## beta-B6O
r²SCAN + spin-orbit coupling results
r²SCAN bandgap including SOC: 2.08 eV

## orthorhombic Rb2Zn3Se4 (Ibam)
r²SCAN + spin-orbit coupling results
r²SCAN bandgap including SOC: 2.65 eV

## AuI (Cmme)
r²SCAN + spin-orbit coupling results
r²SCAN bandgap including SOC: 1.20 eV

## LiCaN (Pnma)
r²SCAN + spin-orbit coupling results
r²SCAN bandgap including SOC: 1.91 eV

## monoclinic Ag6Si2O7 (P2/c)
r²SCAN + spin-orbit coupling results
r²SCAN bandgap including SOC: 0.55 eV

## BaGa2(P2O7)2 (P-1)
r²SCAN + spin-orbit coupling results
r²SCAN bandgap including SOC: 5.77 eV

## monoclinic BeICl (C2/m)
r²SCAN + spin-orbit coupling results
r²SCAN bandgap including SOC: 5.16 eV

## Cs4UO2(CO3)3 (C2/c)
r²SCAN + spin-orbit coupling results
r²SCAN bandgap including SOC: 2.32 eV

## rhombohedral PbTa2V2O11 (R-3m)
r²SCAN + spin-orbit coupling results
r²SCAN bandgap including SOC: 2.99 eV
measured: PbTa2V2O11 (Cm): band gap 2.24 eV (powder, UV-vis diffuse reflectance)

## orthorhombic Cs4U2V2O13 (Pmmn)
r²SCAN + spin-orbit coupling results
r²SCAN bandgap including SOC: 1.89 eV

## orthorhombic Cu2ZnSiTe2Se2 (Fmm2)
r²SCAN + spin-orbit coupling results
r²SCAN bandgap including SOC: 0.30 eV

## tetragonal ZnGaAlS4 (I-4)
r²SCAN + spin-orbit coupling results
r²SCAN bandgap including SOC: 3.48 eV

## monoclinic C8H8S4 (P2_1/c)
r²SCAN + spin-orbit coupling results
r²SCAN bandgap including SOC: 2.06 eV

## H2BOF3 (P21/c)
r²SCAN + spin-orbit coupling results
r²SCAN bandgap including SOC: 8.96 eV

## rhombohedral CaIn2As2 (R-3m)
r²SCAN + spin-orbit coupling results
r²SCAN bandgap including SOC: 0.30 eV

## monoclinic Ba6Sb3P (P2_1/c)
r²SCAN + spin-orbit coupling results
r²SCAN bandgap including SOC: 1.09 eV